How well do first-principles methods describe gray As (R-3m)?

### C11
| source | value | notes |
|---|---|---|
| expt. | 130 GPa | trigonal, single crystal, 298 K |
| expt. | 123.6 GPa | α-As |
| expt. | 130.2 GPa | single crystal, ultrasonic pulse echo |
| PBE+D3(BJ) | 161.2 GPa | calculated |
| r2SCAN+D4 | 136 GPa | calculated |
| DFT (PBEsol) | 145.5 GPa | calculated |
| MS2 | 147 GPa | calculated |
| revTPSS | 133 GPa | calculated |
| rVV10 | 113 GPa | calculated |
| HSE06+D3 | 176 GPa | calculated |
| r2SCAN+D3 | 142 GPa | calculated |
| DFT-LDA | 162.8 GPa | calculated |
| PET-OMAD-S (machine-learned potential) | 120.7 GPa | calculated |
| rev-vdW-DF2 | 130 GPa | calculated |
| DFT (PBE) | 121 GPa | calculated |
| AM05 | 145 GPa | calculated |
| optB86b-vdW | 135 GPa | calculated |